Calculations on Zn<sub>2</sub>SeS (P-4m2) with PBEsol yield an atomic volume of 21 Å3/atom.

In the lab, Ca3NBi (Pm-3m) shows a volume of 23.36 Å³/atom (diffraction). With PBE, we obtain for antiperovskite Ca3NBi (Pm-3m) an atomic volume of 24 Å3/atom.

In experiments on ZrN (Fm-3m) at ambient pressure, the volume is 11.99 Å³/atom (diffraction). Calculations on rock salt ZrN (P = 16 GPa) with PBE yield an atomic volume of 12 Å3/atom.

As measured, Ni2B (I4/mcm) has a volume of 8.82 Å³/atom (diffraction). Calculations on Ni<sub>2</sub>B (I4/mcm) with MACE-MPA-0 (machine-learned potential) yield an atomic volume of 9 Å3/atom.

Experiment gives LiAlSi (F-43m) a volume of 17.38 Å³/atom (diffraction). With SevenNet-l3i5 (machine-learned potential), we obtain for half-Heusler LiAlSi an atomic volume of 17 Å3/atom.

Experiment gives Ti (P63/mmc) at ambient pressure a volume of 17.64 Å³/atom (diffraction). Calculations on α-Ti (P6<sub>3</sub>/mmc) (P = 9 GPa) with RPBE yield an atomic volume of 17 Å3/atom.

In experiments on unstrained Li2CN2 (I4/mmm), the volume is 11.78 Å³/atom (diffraction). Calculations on Li<sub>2</sub>CN<sub>2</sub> (I4/mmm) (uniaxial strain ε = +2% along [001]) with PBE yield an atomic volume of 12 Å3/atom.

With PBEsol, we obtain for SnGe (F-43m) (-1.6% isotropic strain within the (001) plane) an atomic volume of 28 Å3/atom.